{"compound": "bismuth sulfide", "space_group": "R3̄m, No. 166", "method": "PET-OMat-S+D3(BJ) (machine-learned potential)", "elastic constant C44 [GPa]": 17.04, "Poisson's ratio (Hill average)": 0.276}
{"compound": "Ba₂HfTe₄", "space_group": "I4/mmm, No. 139", "method": "PET-OMat-S (machine-learned potential)", "elastic constant C44 [GPa]": 11.35}
{"compound": "SnSi₂Ge₃", "space_group": "I4̄m2, No. 119", "method": "PET-OMat-S (machine-learned potential)", "elastic constant C44 [GPa]": 48.23}
{"compound": "bcc strontium", "method": "GGA-PBEsol", "elastic constant C44 [GPa]": 15.10, "Poisson's ratio (Hill average)": 0.267, "experimental value": "Sr (α (A1), Fm-3m): Poisson's ratio 0.28 (298 K)"}
{"compound": "YScGaN₃", "space_group": "P3m1, No. 156", "method": "PET-OMAD-S (machine-learned potential)", "elastic constant C44 [GPa]": 71.56, "Poisson's ratio (Hill average)": 0.330, "longitudinal speed of sound in a polycrystal [km/s]": 6.932, "transverse speed of sound in a polycrystal [km/s]": 3.495, "elastic Debye temperature [K]": 515.8}
{"compound": "Ca2ZrTiO6", "space_group": "P4/mmm", "method": "SevenNet-l3i5 (machine-learned potential)", "elastic constant C44 [GPa]": 69.11, "Poisson's ratio (Hill average)": 0.278, "longitudinal speed of sound in a polycrystal [km/s]": 8.403, "transverse speed of sound in a polycrystal [km/s]": 4.660, "elastic Debye temperature [K]": 655.8}
{"compound": "rutile tin dioxide", "method": "DFT-LDA", "elastic constant C44 [GPa]": 93.76, "Poisson's ratio (Hill average)": 0.307, "experimental value": "C44 103.1 GPa (single crystal, 300 K), Poisson's ratio 0.291 (polycrystal, 293 K)"}
{"compound": "Ba₂ZrTe₄", "space_group": "I4/mmm, No. 139", "method": "PET-OMat-S (machine-learned potential)", "elastic constant C44 [GPa]": 9.08}
{"compound": "Hf₄Tl₃", "space_group": "P6/mmm, No. 191", "method": "PET-OMat-S (machine-learned potential)", "elastic constant C44 [GPa]": 57.84}
{"compound": "Hf2Ti2N3", "space_group": "R3m", "method": "PET-OMat-S (machine-learned potential)", "elastic constant C44 [GPa]": 64.37, "Poisson's ratio (Hill average)": 0.301, "longitudinal speed of sound in a polycrystal [km/s]": 5.782, "transverse speed of sound in a polycrystal [km/s]": 3.083, "elastic Debye temperature [K]": 447.0}
{"compound": "WC-type molybdenum phosphide", "method": "PET-OMAD-S (machine-learned potential)", "elastic constant C44 [GPa]": 161.2}
{"compound": "wurtzite indium antimonide", "method": "PET-MAD-S 1.6+D3(BJ) (machine-learned potential)", "elastic constant C44 [GPa]": 16.32, "Poisson's ratio (Hill average)": 0.304, "Vickers hardness (empirical estimate) [GPa]": 3.073, "longitudinal speed of sound in a polycrystal [km/s]": 3.559, "transverse speed of sound in a polycrystal [km/s]": 1.887, "elastic Debye temperature [K]": 193.1, "experimental value": "InSb (F-43m): Poisson's ratio 0.298 (isotropic average of measured elastic constants), longitudinal speed of sound 3.8 km/s, transverse speed of sound 1.91 km/s (293 K); InSb (zincblende, F-43m): hardness 230 kgf/mm², Debye temperature 200 K (0 K)"}